Computed values

DFT (PBE) predicts that neutral antisite Ni on the Mn sublattice in L12 MnNi3 (32 atoms per supercell) has a mean outward relaxation of the nearest neighbours around the defect of -0.025 angstrom and a maximum atomic displacement in the host lattice of 0.025 angstrom. DFT (PBE) predicts that PtAuSn8 (C222, orthorhombic) has a formation energy per atom of -0.17 eV atom⁻¹. rev-vdW-DF2 predicts that a neutral vacancy on the H sublattice in Li2PdH4 (I4/mmm, tetragonal) (28 atoms per supercell) has a net spin magnetic moment per cell of 0.900 μB and a maximum atom-resolved spin moment of 0.287 μB. DFT (PBE) gives the neutral Ga self-interstitial in ordered Ga0.75Al0.25P (Pmm2, orthorhombic) (32-atom cell, μi = μi(pure element)) (remark: doubtful: it includes the strain energy of another functional's geometry) a defect formation energy of 3.97 eV. RPBE gives V2NbC3 (P-3m1, trigonal) a calculated band gap of 0.00 eV. DFT (PBE) gives CsYCdTe3 (Cmcm, orthorhombic) an atomic volume of 39.1 A^3/atom. DFT (PBE) predicts that CoNiGeSi (010) (Pmc21, orthorhombic) (film thickness 11.8 Å) has a work function Φ of 4.27 eV. DFT (PBE) predicts that Hf4N3 (I4/mmm) has a DOS near EF (about ±0.4 eV) of 0.446 states/eV per atom. DFT (PBEsol) predicts that wurtzite silicon carbide (10-10) (13.3 Å layer with hydrogen surface passivation) has an IP of 4.92 eV. SevenNet-l3i5 (machine-learned potential) gives HfZrCoNi3Si4 (P2, monoclinic) an atomic volume of 13.7 A^3/atom. HSE06@PBE predicts that elpasolite dipotassium sodium hexafluoroaluminate (110) (film thickness 8.6 Å) has a calculated Eg^dir of 7.419 eV. HSE06@PBE predicts that ordered Ga0.5Al0.5N (010) (Cm, monoclinic) (film thickness 7.9 Å) has a calculated Eg^dir of 3.325 eV. AM05 gives a neutral Li interstitial defect in AlBP2 (R3m, rhombohedral) (28 atoms per supercell) (remark: doubtful) a calculated largest Eg near the Fermi energy of 0.501 eV. SevenNet-0 (machine-learned potential) predicts that O-site Cl (site 5 of 5) in Ba2TiSnO6 (Pmm2, orthorhombic) (1/24 substitution) has an energy of substitution of 2.19 eV. GFN1-xTB (tight binding) gives S-site Bi (site 1 of 5) in Nb2W2S5Se3 (P3m1, trigonal) (1/15 substitution) a DOS near EF (about ±0.4 eV) of 0.588 states/eV per atom. DFT (PBEsol) gives Hf2Pd (110) (I4/mmm, tetragonal) (film thickness 11.5 Å) (remark: doubtful) a DOS near EF (about ±0.2 eV) of 0.791 states/eV per atom. DFT (PBE) gives WMo (Amm2) an atomic volume of 16.0 A^3/atom. DFT (PBEsol) predicts that PtPdGe2 (Pmn21) has a DOS near EF (about ±0.2 eV) of 0.278 states/eV per atom. DFT (PBE) gives alpha-iron (111) (film thickness 11.3 Å) (remark: doubtful: it includes the strain energy of another functional's geometry) a surface energy σ of 2.81 J m⁻². In the lab, Fe (δ, Im-3m) shows a mean surface energy of 2.08 J/m² (at the melting point). PET-OMat-S (machine-learned potential) gives FeCo2Ni3 (C2/m, monoclinic) a polycrystalline shear modulus in the Voigt-Reuss-Hill approximation of 91.23 GPa, a polycrystalline Young's modulus (Hill) of 231.3 GPa, a Poisson's ratio (Hill) of 0.268, a vL (polycrystal) of 5.700 km/s, a vt (polycrystal) of 3.211 km/s and a ΘD (elastic) of 479.1 K. PBE+D3(BJ) gives NbMoS4 (C2/m, monoclinic) an a-axis length of 24.36 angstrom, a lattice parameter b of 3.232 angstrom, a length of lattice vector c of 5.600 angstrom, a D_calc of 4.904 g/cc, an average nearest-neighbor distance ⟨dNN⟩ of 2.416 angstrom and a conventional unit cell angle β of 103.1 °. PW91 gives ordered Hf0.5Zr0.5Si (010) (P21/m, monoclinic) (film thickness 5.7 Å) a DOS near EF (about ±0.2 eV) of 0.397 states/eV per atom. DFT (PBEsol) gives the (110) surface of rock-salt InN (Fm-3m) (9.8 Å film) a surface energy σ of 1.66 J m⁻². SevenNet-0 (machine-learned potential) gives PdPt3Ge4 (Pm, monoclinic) a bulk modulus of 125 GPa. DFT (PBE) gives WMoGe2Si2 (010) (Cmmm, orthorhombic) (film thickness 8.1 Å) a surface energy σ of 1.62 J m⁻². PBE+D3(BJ) gives vacancy-ordered double perovskite cesium tin(IV) iodide (111) (film thickness 20.0 Å) an IP of 5.56 eV. Measurements on Cs2SnI6 (Fm-3m) find an ionisation energy of 5.94 eV (powder, 300 K, UPS). DFT (r2SCAN) predicts that AuCu2Sn3 (Cm) has a DOS near EF (about ±0.4 eV) of 0.344 states/eV per atom. PBE+D3(BJ) predicts that ordered GaAs0.5P0.5 (010) (Cm, monoclinic) (film thickness 11.7 Å) has an electron affinity (EA) of 3.90 eV. PET-OMat-S (machine-learned potential) gives CsCl-type LiPd a formation energy per atom of -0.43 eV atom⁻¹. PBE+D3(BJ) predicts that As-site S in ordered AlP0.75As0.25 (R3m, rhombohedral) (1/4 substitution) has an energy of substitution of -0.33 eV. DFT (r2SCAN) predicts that SnSi5C6 (Pm) has a D_calc of 4.096 g/cc, an average nearest-neighbor distance ⟨dNN⟩ of 1.896 angstrom, an a-axis length of 5.484 angstrom, a lattice parameter b of 3.158 angstrom, a length of lattice vector c of 7.753 angstrom and a conventional unit cell angle β of 90.01 °. vdW-DF-cx gives O-site Cl in rutile germanium dioxide (P42/mnm, tetragonal) (1/16 substitution) (remark: doubtful: it includes the strain energy of another functional's geometry) an energy of substitution of 4.12 eV.